First-principles data

Pb2MgZnTe4 in Pm by GGA-PBEsol => volume 36.4 Å³ per atom
Mo3IrPtAl3 in P3, P3 chemical order, 58% hetero-pairs by r2SCAN+rVV10 => volume 15.0 Å³ per atom
WO3 in P4/nmm by MACE-MPA-0 (machine-learned potential) => volume 14.5 Å³ per atom; vs observed: volume = 13.83 Å³/atom (diffraction)
LiGe2P3 in Imm2 by GGA-PBEsol (remark: doubtful: it relaxed to a cell whose proportions differ from the given one's by over 8%) => volume 20.1 Å³ per atom
PdAu2Sn4 in R-3m by vdW-DF-C09 => volume 23.0 Å³ per atom
RbIn3I4 in Cmmm by vdW-DF3-opt1 => volume 42.0 Å³ per atom
Sr2Mg2ZnAu3In4 in Cm by SevenNet-l3i5 (machine-learned potential) => volume 24.5 Å³ per atom
BaPtIrGa2 in I-4m2 by MS0 => volume 20.6 Å³ per atom